Calculations on CaC6 (Pm-3m) with PBEsol yield a D(E) averaged from about 0.2 eV below to about 0.2 eV above E$_{F}$ of 0.533 states/eV per atom. Calculations on TiNb$_{2}$N$_{3}$ (P$\bar{6}$m2) with PBEsol yield a lowest optical phonon frequency at Γ (imaginary shown as negative) of 166.4 cm^-1, a ρ$_{ph}$(300 K) in the ab plane of 24.94 uOhm cm, a dimensionless electron–phonon coupling λ$_{el}$-ph of 0.266 and an electronic mean free path ℓ at 300 K of 7.570 nm. As measured, Mg3Sb2 (P-3m1) has a volume of 26.18 Å³/atom (diffraction). Calculations on Mg3Sb2 (P-3m1) with PET-MAD-S 1.6 (machine-learned potential) yield a cell volume per atom of 26.1 Å³/atom. Measurements on CaCd2P2 (P-3m1) find a volume of 22.28 Å³/atom (diffraction). Calculations on CaCd$_{2}$P$_{2}$ (P$\bar{3}$m1) with PBE yield a cell volume per atom of 22.7 Å³/atom. Calculations on NbTaRuC (P$\bar{6}$m2) with PET-MAD-S 1.6 (machine-learned potential) yield a second-order elastic constant C$_{44}$ of 39.77 GPa, a ν$_{H}$ of 0.352, a longitudinal sound speed in the polycrystalline material of 5.473 km s⁻¹, a speed of sound (shear waves, polycrystal) of 2.614 km s⁻¹ and a Debye characteristic temperature from elastic data of 364.7 K. Calculations on Mg3InC (Pm-3m) with PBE yield a cell volume per atom of 18.9 Å³/atom. With WC, we obtain for CuRh (P4/mmm) a calculated band gap E$_{g}$ of 0.00 eV. Calculations on RuCu$_{2}$Al (Fm$\bar{3}$m) with PBE yield a D(E) averaged from about 0.2 eV below to about 0.2 eV above E$_{F}$ of 0.616 states/eV per atom and an average v$_{F}$ of 3.802 10⁵ m/s. Calculations on Hg$_{3}$STe$_{2}$ (I$\bar{4}$m2) with PBEsol yield a theoretical density of 7.832 g/cm^3, a nearest-neighbor distance averaged over all atoms of 2.704 angstrom, an a-axis length of 4.487 angstrom, a unit cell dimension c of 18.73 angstrom and a mean distance between the mercury site and the 4 closest atoms of 2.736 angstrom. With r2SCAN, we obtain for CuPt (P-6m2) a calculated band gap E$_{g}$ of 0.00 eV. Calculations on VTiSi4 (F222) (on the lattice of HfTiSi4) with PBEsol yield an electrical resistivity at 300 K of 21.2 uOhm cm. Calculations on sodium azide (C2/m) with rSCAN (remark: doubtful: it includes the strain energy of another functional's geometry) yield an energy relative to the R$\bar{3}$m phase of -1.84 meV/atom. Calculations on CoPtNiAl$_{3}$ (P4mm) with PET-OMat-S (machine-learned potential) yield a cell volume per atom of 12.8 Å³/atom. Calculations on Li$_{4}$H$_{3}$Cl (Pm$\bar{3}$m) with PBE (remark: doubtful: the cell and its end members may not have kept one structure) yield a LiCl–LiH mixing energy (Fm$\bar{3}$m endmembers as reference) of 127.8 meV/atom. Experiment gives AlH3 (Pnnm) a volume of 9.52 Å³/atom (293 K, diffraction). Calculations on alpha-alane (AlH$_{3}$) with PBE yield a cell volume per atom of 8.6 Å³/atom. In the lab, unstrained SnCu (P63/mmc) shows a volume of 19.33 Å³/atom (diffraction). Calculations on NiAs-type SnCu (P63/mmc) (+2.4% biaxial strain in the (0001) plane) with PBE yield a cell volume per atom of 20.6 Å³/atom. Experiment gives unstrained InP (F-43m) a volume of 25.03 Å³/atom (diffraction). Calculations on zinc-blende InP (F-43m) (+1% uniaxial strain along [111]) with LDA yield a cell volume per atom of 25.2 Å³/atom. Experiment gives CdTe (F-43m) an electron mass of 0.11 m_e (298 K). With PBE, we obtain for zinc-blende cadmium telluride an average electron effective mass of 0.05 mₑ. When BP (F-43m) at ambient pressure is measured, the volume is 11.77 Å³/atom (diffraction). Calculations on zinc-blende boron phosphide (F$\bar{4}$3m) (at 12 GPa) with GFN1-xTB (tight binding) yield a cell volume per atom of 11.2 Å³/atom. With PBEsol, we obtain for half-Heusler ZrNiGe (F$\bar{4}$3m) (remark: without LO-TO splitting) a highest-frequency Γ mode without LO–TO splitting of 254 cm^-1. Calculations on chalcopyrite-type LiPN$_{2}$ with r2SCAN yield an average electron effective mass of 0.44 mₑ. As measured, NbC (fcc, Fm-3m) at ambient pressure has a density of 7.8 g/cm³ (pyrolytic deposit). As measured, NbC (γ, fcc (rock-salt), Fm-3m) at ambient pressure has a = 4.461 Å. Calculations on rock-salt niobium monocarbide (at 2.5 GPa) with PBEsol yield an a-axis length of 4.439 angstrom, a theoretical density of 7.970 g/cm^3, a nearest-neighbor distance averaged over all atoms of 2.219 angstrom, a smallest first-neighbour distance of niobium of 2.219 angstrom, a longest Nb bond length in the first coordination shell of 2.219 angstrom and a volume strain ε$_{V}$ of -0.765 %. Calculations on ScAu2Al (Fm-3m) with PBEsol yield a cell volume per atom of 17.2 Å³/atom. With r2SCAN, we obtain for TiTaGe$_{2}$ (Pmmm) (remark: without LO-TO splitting) a highest-frequency Γ mode without LO–TO splitting of 221 cm^-1.